DFT results

At the DFT-r2SCAN level, HfSiTe4 [Cmc21, #36] shows a density-of-states mass of the electrons of 0.88 mₑ, a density-of-states mass of the holes of 0.63 mₑ, a mean hole mass in r2SCAN of 0.57 mₑ, an electrons' least distance to the next band, among the states near their edge of 0.00 eV, an electron mass in the lightest direction of 0.36 mₑ and an electron mass in the heaviest direction of 0.58 mₑ.
According to DFT-HSE06, Al32PN31 [P-43m, #215] has a calculated band gap of 3.37 eV.
According to band alignment in G0W0 (on r²SCAN's bands), Y3InO6(21-34) [R-3, #148] has an ionisation energy by G0W0 at the most stable face of 6.82 eV and an electron affinity by G0W0 of 1.06 eV.
In experiments on Cd0.25Zn0.75S (alloy, P63mc), the band gap is 3.2 eV (film, optical absorption). According to G0W0 with spin-orbit coupling, ordered Cd0.25Zn0.75S [P-43m, #215] has a calculated band gap of 3.24 eV.